DFT results

Compound; Symmetry; Case; Method; Remark; Result; measured
Ti1 V3(001); No. 63; 4.2 Å film; HSEsol; doubtful: it includes the strain energy of another functional's geometry; surface energy 2.3 J/m2; -
Co1 Ni3 Pt3; -; slab model of the (010) surface, about 7 Å thick (on the ordered crystal's own axes), with Pd for the outermost Pt; DFT (PBEsol); -; "density of states within about 0.2 eV of the Fermi level 1.405 states/eV per atom; spin polarisation near the Fermi level -61.01 %; largest spin moment on one atom 1.982 μB"; -
Pb2SeTe; P4/nmm; -; hybrid DFT (HSE06); -; theoretical band gap 0.8 eV; PbSe0.5Te0.5 (alloy, Fm-3m): band gap 0.3 eV (300 K, optical gap)
Ag1 Cu9(101); No. 123; 10.2 Å film; SevenNet-l3i5 (machine-learned potential); -; surface energy 1.4 J/m2; -
YCuBi2; P4/nmm; (100) surface, 9.0 Å film; r2SCAN+D3(BJ); -; work function 3.9 eV; -
Al4 Ca1 Mg1; No. 216; neutral antisite magnesium on the aluminum sublattice, 48-atom cell; DFT (PBEsol); -; density of states within about 0.4 eV of the Fermi level 0.522 states/eV per atom; -
α-Ti3C2Si; -; silicon-site beryllium, 1 in 8; DFT (r2SCAN); -; density of states within about 0.4 eV of the Fermi level 0.288 states/eV per atom; -
CrSCl; Pmmn; neutral S interstitial, 24-atom cell; MS-B86bl; -; "net spin moment of the cell 24 μB; largest spin moment on one atom 3.000 μB"; -